Simulation summary

C6H8N2O2 [P21/c] (-2% biaxial strain in the (010) plane) was studied in HSE06+D3, where its average volume per atom equals 8.4 Å³ per atom. In experiments on unstrained C6H8N2O2 (P21/c), the volume is 9.13 Å³/atom (100 K, diffraction).
TaLaMg2O6 [R-3] (uniaxial strain ε = +1% along [11-20]) was studied in DFT (r2SCAN), where its average volume per atom equals 12.9 Å³ per atom.
Within DFT-PBEsol, BaMn2PAs [I4mm] is found to have an average volume per atom of 18.6 Å³ per atom.
Within GFN1-xTB (tight binding), In7P4As3 [R3m] (ordered R3m structure with 43% unlike-atom pairs) is found to have an average volume per atom of 27.1 Å³ per atom.
Within SevenNet-0 (machine-learned potential), brownmillerite In2Sr2O5 [Ima2] is found to have an average volume per atom of 16.2 Å³ per atom. Measurements on it find a volume of 15.46 Å³/atom (diffraction).
InHf2Te4 [P2/m] (uniaxial strain ε = +2% along [010]) was studied in DFT-PBEsol, where its average volume per atom equals 32.1 Å³ per atom.
Zn2SnCuO4 [Imm2] (under 8 GPa pressure) was studied in r2SCAN+D3(BJ), where its average volume per atom equals 12.3 Å³ per atom.
Ga4NP2As [Pm] was studied in PET-OMAD-S (machine-learned potential), where its average volume per atom equals 18.1 Å³ per atom.
AlLaCaS4 [P21/m] was studied in DFT-PBEsol, where its average volume per atom equals 22.6 Å³ per atom.
NaCl-type GaTe (under 2 GPa pressure) was studied in DFT-PBEsol, where its average volume per atom equals 23.6 Å³ per atom. Experiment gives GaTe (C2/m) at ambient pressure a volume of 29.94 Å³/atom (diffraction).
Al2In3P2N2As [Pm] (uniaxial strain ε = +3% along [001]) was studied in DFT-PBEsol, where its average volume per atom equals 19.6 Å³ per atom.
Within DFT-PBEsol, InBiCl6 [R-3] is found to have an average volume per atom of 26.3 Å³ per atom.